DFT results

Within r2SCAN meta-GGA, Mg2Pd2Al (Immm) (remark: without LO-TO splitting) is found to have a highest phonon wavenumber at q = 0 (without LO–TO splitting) of 371 cm^-1.
Within PET-OMat-S (machine-learned potential), cobalt digermanide (Pnnm, orthorhombic) (remark: without LO-TO splitting) is found to have a highest phonon wavenumber at q = 0 (without LO–TO splitting) of 286 cm^-1.
Within HSE06 hybrid DFT, NaAgTe (P4/nmm) (remark: without LO-TO splitting) is found to have a highest phonon wavenumber at q = 0 (without LO–TO splitting) of 145 cm^-1.
CsRbGeCl₄ (I4mm, tetragonal) was studied in HSE06 hybrid DFT (remark: without LO-TO splitting), where its highest phonon wavenumber at q = 0 (without LO–TO splitting) equals 210 cm^-1.
BaPtCdSn₂ (Imm2, orthorhombic) was studied in DFT (PBEsol) (remark: without LO-TO splitting), where its highest phonon wavenumber at q = 0 (without LO–TO splitting) equals 175 cm^-1.
As measured, NiSi (Pnma) has a highest zone-centre phonon of 398 cm⁻¹ (film, Raman scattering at room temperature). nickel monosilicide (Pmmn, orthorhombic) (+3% [010]/[100] shear strain) was studied in r2SCAN meta-GGA (remark: without LO-TO splitting), where its highest phonon wavenumber at q = 0 (without LO–TO splitting) equals 423 cm^-1.
Within r2SCAN meta-GGA, Pb3ZnSe4 (I-42m) (on the lattice of Hg3ZnSe4) (remark: without LO-TO splitting) is found to have a highest phonon wavenumber at q = 0 (without LO–TO splitting) of 271 cm^-1.
Within HSE06 hybrid DFT, Ba4Zr3PbO12 (Im-3m) (+1.6% uniaxial strain along [111]) (remark: without LO-TO splitting) is found to have a highest phonon wavenumber at q = 0 (without LO–TO splitting) of 762 cm^-1.
PdZn₂ (Fm3̄m, cubic) (fixed PdAl₂ cell) was studied in DFT-LDA (remark: without LO-TO splitting), where its highest phonon wavenumber at q = 0 (without LO–TO splitting) equals 186 cm^-1.
Within DFT (PBEsol), L12 TiPt3 (Pm-3m) (remark: without LO-TO splitting) is found to have a highest phonon wavenumber at q = 0 (without LO–TO splitting) of 177 cm^-1.
AgIn3As2S2 (P-4m2) (at 4.5 GPa) was studied in optPBE-vdW (remark: without LO-TO splitting), where its highest phonon wavenumber at q = 0 (without LO–TO splitting) equals 292 cm^-1.
ordered Zr₀.₅Ti₀.₅PdSi₂ (P4mm, tetragonal) was studied in DFT (PBEsol) (remark: without LO-TO splitting), where its highest phonon wavenumber at q = 0 (without LO–TO splitting) equals 338 cm^-1.
Within PET-OMAD-S (machine-learned potential), TiMo₂B₄ (Immm, orthorhombic) (remark: without LO-TO splitting) is found to have a highest phonon wavenumber at q = 0 (without LO–TO splitting) of 828 cm^-1.
antimony sulphoiodide (C2/m, monoclinic) was studied in HSE06+D3(BJ) (remark: without LO-TO splitting), where its highest phonon wavenumber at q = 0 (without LO–TO splitting) equals 330 cm^-1.
Hf2GeN4 (I-42d) (-2.4% uniaxial strain along [001]) was studied in DFT (PBEsol) (remark: without LO-TO splitting), where its highest phonon wavenumber at q = 0 (without LO–TO splitting) equals 787 cm^-1.
Within DFT (PBEsol), Al3NPAs (Imm2) (at 5 GPa) (remark: without LO-TO splitting) is found to have a highest phonon wavenumber at q = 0 (without LO–TO splitting) of 544 cm^-1.
La₄Mg₃Ga (R3̄m, rhombohedral) was studied in r2SCAN meta-GGA (remark: without LO-TO splitting), where its highest phonon wavenumber at q = 0 (without LO–TO splitting) equals 206 cm^-1.
Within r2SCAN meta-GGA, Ti₂AlN MAX phase (uniaxial strain ε = +2% along [11̄00]) (remark: without LO-TO splitting) is found to have a highest phonon wavenumber at q = 0 (without LO–TO splitting) of 602 cm^-1.
Within DFT (PBEsol), Ti₄Si₃Pd (P4/mmm, tetragonal) (remark: without LO-TO splitting) is found to have a highest phonon wavenumber at q = 0 (without LO–TO splitting) of 350 cm^-1.
In the lab, unstrained ZnSe (zinc blende, F-43m) shows a highest zone-centre phonon of 205 cm⁻¹ (powder, 300 K, Raman scattering). Within PET-OMat-S (machine-learned potential), zinc monoselenide (R3m, rhombohedral) ((0001)-plane biaxial strain: +2%, cell clamped out of plane) (remark: without LO-TO splitting) is found to have a highest phonon wavenumber at q = 0 (without LO–TO splitting) of 216 cm^-1.
Within PET-OMAD-S (machine-learned potential), Ir₃PtCu₄ (P4/mmm, tetragonal) (remark: without LO-TO splitting) is found to have a highest phonon wavenumber at q = 0 (without LO–TO splitting) of 243 cm^-1.
Within DFT (PBEsol), Mg5S3SeTe (Imm2) (at 2 GPa) (remark: without LO-TO splitting) is found to have a highest phonon wavenumber at q = 0 (without LO–TO splitting) of 382 cm^-1.
In₅N₃Sb₂ (R3̄m, rhombohedral) was studied in PET-OMat-S (machine-learned potential) (remark: without LO-TO splitting), where its highest phonon wavenumber at q = 0 (without LO–TO splitting) equals 455 cm^-1.
Sr2CuRuFe2Si4 (C222) was studied in MACE-MPA-0 (machine-learned potential) (remark: without LO-TO splitting), where its highest phonon wavenumber at q = 0 (without LO–TO splitting) equals 339 cm^-1.
Measurements on BCl (P42/nmc) find a highest zone-centre phonon of 1302 cm⁻¹ (Raman and infrared spectroscopy). Within rVV10, BCl (P4₂/nmc, tetragonal) (remark: without LO-TO splitting) is found to have a highest phonon wavenumber at q = 0 (without LO–TO splitting) of 1338 cm^-1.
Within r2SCAN meta-GGA, MnNi₂ (C2/m, monoclinic) (remark: not the ground state; without LO-TO splitting) is found to have a highest phonon wavenumber at q = 0 (without LO–TO splitting) of 290 cm^-1.
Within MACE-MPA-0 (machine-learned potential), ordered Ga₀.₅Al₀.₅P₀.₇₅Sb₀.₂₅ (R3m, rhombohedral) (remark: without LO-TO splitting) is found to have a highest phonon wavenumber at q = 0 (without LO–TO splitting) of 435 cm^-1.
Within MACE-MPA-0 (machine-learned potential), In2BAl2N5 (R3m) (remark: without LO-TO splitting) is found to have a highest phonon wavenumber at q = 0 (without LO–TO splitting) of 1069 cm^-1.
ordered Rb₀.₅K₁.₅ZnAsH (Pm, monoclinic) was studied in DFT (PBEsol) (remark: without LO-TO splitting), where its highest phonon wavenumber at q = 0 (without LO–TO splitting) equals 1309 cm^-1.
ordered Cd₀.₆Hg₀.₄Se (R3m, rhombohedral) ((101̄0)-plane biaxial strain: +1%, cell clamped out of plane) was studied in DFT (PBEsol) (remark: without LO-TO splitting), where its highest phonon wavenumber at q = 0 (without LO–TO splitting) equals 183 cm^-1.
Within r2SCAN meta-GGA, ordered Hg₀.₇₅Zn₀.₂₅Se₀.₂₅Te₀.₇₅ (Pm, monoclinic) (remark: without LO-TO splitting) is found to have a highest phonon wavenumber at q = 0 (without LO–TO splitting) of 177 cm^-1.
iron palladium (I4₁/amd, tetragonal) (-0.5% isotropic strain within the (001) plane) was studied in r2SCAN meta-GGA (remark: without LO-TO splitting), where its highest phonon wavenumber at q = 0 (without LO–TO splitting) equals 219 cm^-1.